MnSiAl (P4_2/mmc, tetragonal) | HSE12s (remark: doubtful) | min. optical phonon freq. at Γ (imag. as negative): -132.6 cm^-1
Cd3Zn3Se2Te4 (Cm, monoclinic) | DFT-LDA | theoretical minimum direct band gap: 0.235 eV
BaSiP2O8 (C2/m), -3% uniaxial strain along [010], other dimensions held | r2SCAN meta-GGA | energy relative to the unstrained structure: 11.50 meV atom⁻¹ | axial stress under uniaxial loading (tensile positive): -10.09 GPa
ordered In0.5Al0.5Sb (R3m, rhombohedral) | r2SCAN meta-GGA | average volume per atom: 32.2 Å3/atom
Ba3Sc4O9 (R3, rhombohedral), on the lattice of Ba3Lu4O9 | r2SCAN+D3(BJ)-ATM | mean electronic dielectric constant ε_∞: 4.239 | orientationally averaged refractive index in the long-wavelength limit: 2.059 | double refraction (n_e − n_o): 0.056
MgCu4Tl (F-43m) | HSE06 hybrid DFT | bulk modulus: 87 GPa
rock-salt BaO, +1% biaxial strain in the (110) plane | r2SCAN meta-GGA | energy relative to the unstrained structure: 1.523 meV atom⁻¹ | mean biaxial stress (tension positive): 1.314 GPa
ZrC (P6/mmm, hexagonal) | TM | heat of formation: -0.25 eV per atom; vs observed: ZrC (NaCl type, Fm-3m): formation enthalpy -45 kcal/mol
ordered HgS0.6Se0.4 (R3m, rhombohedral) | PET-MAD-S 1.6 (machine-learned potential) (remark: without LO-TO splitting) | top zone-centre optical mode: 267 cm^-1
Ge3Si2C (P3m1, trigonal), +0.5% biaxial strain in the (10-10) plane | DFT (PBEsol) | average volume per atom: 18.2 Å3/atom
cubic Laves phase NbCo2, +1% biaxial strain in the (001) plane | HSE06 hybrid DFT | density of states within about 0.2 eV of the Fermi energy: 0.905 states/eV per atom | energy relative to the unstrained structure: 3.119 meV atom⁻¹ | mean biaxial stress (tension positive): 4.106 GPa
Hf2Pt2TlSb (I-42d, tetragonal) | DFT (PBEsol) | reciprocal of the direction-averaged inverse hole effective mass: 0.370 mₑ | arithmetic mean of the Voigt and Reuss shear moduli: 61.86 GPa | aggregate Young's modulus Y (VRH): 162.9 GPa | c11: 216.4 GPa | c12: 113.5 GPa
NaLi2MoF6 (R-3, rhombohedral), +3% uniaxial strain along [0001] | HSE06 hybrid DFT (remark: doubtful: two programs disagree under PBEsol) | largest F–ligand distance in the first coordination shell: 2.429 Å
tetragonal PbTiO3, +1.5% uniaxial strain along [110], other dimensions held | WC (remark: doubtful: it relaxed to a cell whose proportions differ from the given one's by over 8%) | energy relative to the unstrained structure: 2.492 meV atom⁻¹ | axial stress under uniaxial loading (tensile positive): 4.256 GPa
LaCu2InO4 (P-3m1, trigonal), -1.5% biaxial strain in the (0001) plane | AM05 | energy relative to the unstrained structure: 3.723 meV atom⁻¹ | mean biaxial stress (tension positive): -2.309 GPa
LiCu2P2 (I4/mmm) | PET-OMat-S (machine-learned potential) | average volume per atom: 14.4 Å3/atom; vs observed: volume 14.43 Å³/atom (diffraction)
MgCd5Se6 (C222, orthorhombic) | r2SCAN meta-GGA | ε(0): 9.3
V2Ag3Zn (P4/mmm, tetragonal), on the lattice of V2Pt3Zn | DFT (PBEsol) | out-of-plane (c-axis) ρλ product: 18.17 10⁻¹⁶ Ω m²
Ti3Mn2Fe (P4/mmm, tetragonal), -1.5% biaxial strain in the (001) plane | DFT (PBEsol) (remark: doubtful) | spin polarisation in the vicinity of the Fermi level: -23.11 %
ZrSi3CGe3 (R3m, rhombohedral) | DFT (PBEsol) (remark: without LO-TO splitting) | top zone-centre optical mode: 694 cm^-1
LiVCoAl (F-43m, cubic), +2.4% biaxial strain in the (001) plane, other dimensions held | vdW-DF-cx | min. optical phonon freq. at Γ (imag. as negative): 212.9 cm^-1
SrO2 (Cmcm) | PET-OMat-S (machine-learned potential) (remark: without LO-TO splitting) | top zone-centre optical mode: 862 cm^-1; vs observed: SrO2 (I4/mmm): highest zone-centre phonon 865 cm⁻¹ (powder, Raman)
1T-HfSe2 (P-3m1), -1.6% uniaxial strain along [1-100] | rev-vdW-DF2 | average volume per atom: 24.7 Å3/atom
La3SnO (Pm-3m, cubic), +0.8% biaxial strain in the (001) plane | HSE06 hybrid DFT | density of states within about 0.2 eV of the Fermi energy: 0.765 states/eV per atom | energy relative to the unstrained structure: 1.292 meV atom⁻¹ | mean biaxial stress (tension positive): 1.036 GPa